Simulation summary

At the DFT (LDA) level, Cd1 Cl4 Na2 (Cmmm) shows a calculated E_g (direct) of 3.635 eV.

According to SevenNet-0 (machine-learned potential), Nb1 Pt1 Ta2 (Fm3̄m) has a polycrystalline longitudinal elastic wave velocity v_l of 3.881 km s⁻¹, a polycrystalline shear wave velocity of 1.002 km s⁻¹ and a Debye temperature derived from elastic moduli of 131.6 K.

According to N12, Ca3 Pb1 Sn2 Te6 (C2/m) has a calculated energy band gap of 0.50 eV.

According to DFT-PBEsol, O3 Sr1 Zn2 (Cmmm) has a lowest q = 0 optical phonon frequency ν_opt (minus sign if imaginary) of -118.0 cm⁻¹.

At the vdW-DF level, SrO2 (C2/c) shows a calculated energy band gap of 2.61 eV.

At the r2SCAN+SOC level, La4 N3 (I4/mmm) shows a formation energy per atom of -1.30 eV per atom.

According to PET-OMAD-S (machine-learned potential), ordered In₀.₅Al₀.₅Sb (R3m) (+1.6% [112̄0] uniaxial strain) has a lowest q = 0 optical phonon frequency ν_opt (minus sign if imaginary) of 30.09 cm⁻¹.

At the DFT-PBEsol level, N1 Ni3 (P6̄m2) shows a volume per atom of 9.4 Å³ per atom.

According to RS-DDH, Te1 Zn1 (-1.2% [110] uniaxial strain) has a calculated energy band gap of 2.00 eV. When unstrained Te1 Zn1 (zinc blende, F-43m) is measured, the band gap is 2.25 eV.

According to DD-r2SCANH, Sr5MgS6 (C2/m) (-2.4% uniaxial strain along [010]) has a calculated energy band gap of 4.22 eV.

According to PET-MAD-S 1.6 (machine-learned potential), Ag1 Au1 Ca1 Pd1 (I4̄m2) has a lowest q = 0 optical phonon frequency ν_opt (minus sign if imaginary) of 90.38 cm⁻¹.

According to MS-B86bl, Ir (I4/mmm) has a volume per atom of 14.4 Å³ per atom. Measurements on Ir (Fm-3m) find a volume of 14.15 Å³/atom (diffraction).

According to GFN1-xTB (tight binding), C3 Ge5 (R3m) (remark: without LO-TO splitting) has an ω_max(Γ) of 1019 cm⁻¹.

At the PET-MAD-S 1.6 (machine-learned potential) level, ordered Zn₀.₆Hg₀.₄Te (R3m) shows a volume per atom of 31.2 Å³ per atom.

According to DFT-r2SCAN, Si4 Ti1 W1 Zr2 (Pm) has a unit cell dimension a of 5.116 angstrom, a lattice parameter b of 3.741 angstrom, a lattice parameter c of 6.658 angstrom, a density of 6.866 g/cc, an average nearest-neighbor distance of 2.525 angstrom and an angle between the a and c axes of the conventional cell of 92.09 °.

At the r2SCAN-L level, SrMgO2 (P4/nmm) (remark: doubtful) shows a hole effective mass (harmonic mean over directions) of 1.511 mₑ.